Formula	Space group	Case	measured	Functional	Remark	Result
Ti6CoGa2	P-62m	neutral H interstitial, 27-atom cell, from the pure elements	-	PET-OMat-S (machine-learned potential)	-	formation energy -0.62 eV
monoclinic BiInSb2Se6	Cm, monoclinic	-	-	MACE-MPA-0+D3(BJ) (machine-learned potential)	-	bulk modulus 37 GPa
(110)-oriented tetragonal Sc5AuAl4 surface	P4/mmm, tetragonal	7.1-Å-thick slab	-	DFT (r2SCAN)	-	work function 3.98 eV
(101)-oriented tetragonal IrPtSn4 surface	P4/mmm, tetragonal	14.8-Å-thick slab	-	BLYP	-	density of states within about 0.2 eV of the Fermi level 0.299 states/eV per atom
trigonal CsK2ScP2O8	P-3m1, trigonal	neutral H interstitial (H(i)), 28-atom supercell, elemental reference states	-	DFT (r2SCAN)	-	formation energy 2.98 eV
(010)-oriented orthorhombic Ta3Mo surface	Immm, orthorhombic	9.2-Å-thick slab	-	DFT (r2SCAN)	-	work function 4.77 eV
tetragonal Hf2Ge	I4/mcm, tetragonal	-	-	DFT (LDA)	-	density of states within about 0.2 eV of the Fermi level 0.419 states/eV per atom
(110)-oriented tetragonal TiTaIr2 surface	P4/mmm, tetragonal	4.1-Å-thick slab	-	hybrid DFT (HSE06)	-	calculated band gap 0.00 eV
(100)-oriented monoclinic MnAuO3 surface	P2_1/m, monoclinic	17.8-Å-thick slab	-	hybrid DFT (HSE06)	not the ground state; doubtful: it includes the strain energy of another functional's geometry	surface energy 1.77 J/m2
trigonal MgHg3Zn2Te6	P3m1, trigonal	neutral Hg self-interstitial (Hg(i)), 36-atom supercell	-	DFT (LDA)	-	calculated gap between filled and empty levels 0.112 eV
2H-WS2	P63/mmc	Si substituting for W, 1 in 8	WS2 (layered van der Waals crystal, P63/mmc): band gap 1.4 eV (300 K, ionic liquid-gated ambipolar transistor transfer curves)	r2SCAN+rVV10	-	calculated widest gap near the Fermi level 0.857 eV; calculated gap between filled and empty levels 0.000 eV
tetragonal ordered In0.8Ga0.2As0.8Sb0.2	I-4m2, tetragonal	-	-	DFT-PBEsol	-	calculated band gap 0.00 eV
monoclinic ordered Y3Sc0.5Al0.5N4	P2/m, monoclinic	neutral Y vacancy (VY) (site 1 of 4), 32-atom supercell, elemental reference states	-	DFT-PBEsol	doubtful	formation energy 8.95 eV
monoclinic FeAsO4	C2, monoclinic	neutral As on the Fe site (AsFe), 24-atom supercell	-	PBEsol+DMFT	-	largest lasting moment of a d shell in the paramagnet 4.681 μB; largest instantaneous moment of a d shell 4.711 μB
cubic ZrRh2Cu	Fm-3m, cubic	neutral Zr on the Cu site (ZrCu), 32-atom supercell	-	DFT (r2SCAN)	-	density of states within about 0.4 eV of the Fermi level 0.443 states/eV per atom
B2 VRu	Pm-3m	Ca substituting for V, 1 in 16	-	DFT (r2SCAN)	-	density of states within about 0.4 eV of the Fermi level 1.310 states/eV per atom
monoclinic Nb2Mo2WAl	Cm, monoclinic	-	-	HSE12s	-	density of states within about 0.4 eV of the Fermi level 0.607 states/eV per atom; energy of mixing from Mo4WAl and Nb4WAl in the C2/m structure -6.090 meV/atom
(001)-oriented monoclinic LaZnGa3 surface	P2_1/m, monoclinic	5.7-Å-thick slab	-	HISS	-	calculated band gap 0.00 eV
monoclinic Na3ScF6	-	substitutional Cl impurity at the F site (ClF) (site 1 of 3), 1 in every 24 substituted	-	hybrid DFT (HSE06)	-	substitution energy 2.64 eV
Si3Ge2Sn	Cm	(010) surface, 4.0 Å film, hydrogen-capped	-	sX-LDA	-	electron affinity 3.03 eV
Sr2Pd4Sn3As	P-4m2	-	-	DFT (r2SCAN)	-	lattice constant a 4.658 Å; lattice constant c 10.45 Å
(0001)-oriented hexagonal Co surface	P6/mmm, hexagonal	10.4-Å-thick slab	bulk Co (P63/mmc): band gap 0 eV (a metal, no gap)	HISS	-	calculated band gap 0.00 eV
(001)-oriented orthorhombic NbNi4 surface	Imma, orthorhombic	12.2-Å-thick slab	-	hybrid DFT (HSE06)	-	work function 4.58 eV
HfAuIn	P-6m2	Cu substituting for Au, 1 in 12	-	r2SCAN+rVV10	-	substitution energy 0.53 eV
trigonal Ca2MnO3	P-3m1, trigonal	-	-	PBEsol+DMFT	-	largest lasting moment of a d shell in the paramagnet 4.866 μB; largest instantaneous moment of a d shell 4.880 μB
(11-20)-oriented trigonal HgGeSe surface	P3m1, trigonal	5.9-Å-thick slab	-	WC	doubtful: it includes the strain energy of another functional's geometry	surface energy 0.25 J/m2
tetragonal Ti2WSi2	P4/mbm, tetragonal	neutral W vacancy (VW), 30-atom supercell	-	MGGAC	-	density of states within about 0.4 eV of the Fermi level 0.442 states/eV per atom
tetragonal Ti2C	I4_1/amd, tetragonal	substitutional Fe impurity at the Ti site (FeTi), 1 in every 16 substituted	-	PET-OMat-S (machine-learned potential)	-	substitution energy 1.38 eV
orthorhombic ordered Al0.25In0.75N	Amm2, orthorhombic	-	-	PET-MAD-S 1.6 (machine-learned potential)	-	volume 14.7 Å³/atom
monoclinic Ca2MgCoRh	C2/c, monoclinic	-	-	MACE-MPA-0 (machine-learned potential)	-	shear modulus (Hill average) 18.94 GPa; Young's modulus (Hill average) 49.87 GPa; highest zone-centre vibration of the computed cell 268.7 cm⁻¹; Poisson's ratio (Hill average) 0.316; longitudinal speed of sound in a polycrystal 4.181 km/s; transverse speed of sound in a polycrystal 2.167 km/s
Co8Pt	I4/mmm	neutral Co vacancy (next to 11 Co and 1 Pt), 27-atom cell	-	DFT (r2SCAN)	-	density of states within about 0.4 eV of the Fermi level 0.805 states/eV per atom; spin polarisation near the Fermi level -65.08 %; net spin moment of the cell 45.06 μB; largest spin moment on one atom 2.061 μB
tetragonal TiAu3Zn2	P4/mmm, tetragonal	-	-	DFT (r2SCAN)	-	calculated band gap 0.00 eV